Calculated properties

Task: estimate the DFT (PBEsol) result for Sn2GaO (space group R3m).
Answer: lowest zone-center optical phonon frequency (negative if imaginary) 26.62 cm^-1

Q: What does hybrid DFT (HSE06) give for AlB3P2Sb2 (space group Cmm2) (under 3 GPa pressure)?
A: The mean atomic volume is 16.4 Å³ per atom.

Task: estimate the DFT (PBEsol) result for K2CaCdSb2 (space group P-4m2).
Answer: electron effective mass 0.11 mₑ

Q: What does DFT (r2SCAN) give for AuCaSr3 (space group Pm-3m)?
A: The λ_e-ph is 0.176 and the electron mean free path λ (300 K) is 13.69 nm.

Task: estimate the Tersoff (force field) result for wurtzite zinc(II) oxide (space group P6_3mc) (-1% strain applied along the [11-20] axis).
Answer: mean atomic volume 11.7 Å³ per atom
As measured, unstrained ZnO (P63mc) has a volume of 11.90 Å³/atom (293 K, diffraction).

Task: estimate the r²SCAN+SOC result for PbIn2CaI3Br3 (space group P1).
Answer: formation enthalpy -1.21 eV atom⁻¹

Task: estimate the hybrid DFT (HSE06) result for PbCuRh2 (space group Fm-3m) (remark: without LO-TO splitting).
Answer: maximum zone-center phonon frequency (no LO-TO splitting) 188 cm^-1

Q: What does DFT (PBEsol) give for TaMo2W3 (space group P4/mmm) (on the lattice of TaNb2W3)?
A: The room-temperature resistivity is 6.1 micro-ohm cm.

Q: What does DFT (r2SCAN) give for InRb2CsBr3Cl (space group Pm)?
A: The electron effective mass is 0.70 mₑ.

Q: What does DFT-LDA give for SnAl4SiSe2 (space group I-4)?
A: The mean atomic volume is 24.5 Å³ per atom.

Task: estimate the SevenNet-0 (machine-learned potential) result for TaSi (space group Pnma).
Answer: lowest zone-center optical phonon frequency (negative if imaginary) 44.17 cm^-1

Task: estimate the DFT (r2SCAN) result for MoCuNi2 (space group I4/mmm) (on the lattice of MoPtNi2) (remark: doubtful).
Answer: c-axis Drude plasma frequency 2.598 eV

Q: What does PET-OMAD-S (machine-learned potential) give for NiTiSi4 (space group R-3m)?
A: The elastic modulus C44 is 97.08 GPa, the Poisson's ratio (Hill) is 0.284, the polycrystalline P-wave velocity is 7.390 km/s, the transverse acoustic velocity v_T in polycrystalline form is 4.057 km/s and the Debye temperature (elastic) is 553.4 K.

Task: estimate the hybrid DFT (HSE06) result for GaAgZr (space group P-6m2).
Answer: calculated band gap E_g 0.00 eV

Task: estimate the PET-OMat-S+D3(BJ) (machine-learned potential) result for 2H β-gallium(II) selenide (+0.75% strain applied along the [1-100] axis) (remark: without LO-TO splitting).
Answer: maximum zone-center phonon frequency (no LO-TO splitting) 298 cm^-1
Measurements on unstrained GaSe (hexagonal layered (beta), P63/mmc) find a highest zone-centre phonon of 306.4 cm⁻¹ (single crystal, Raman scattering).

Task: estimate the HSEsol result for ZnRh2Ti (space group P4/mmm).
Answer: Debye temperature (elastic) 448.9 K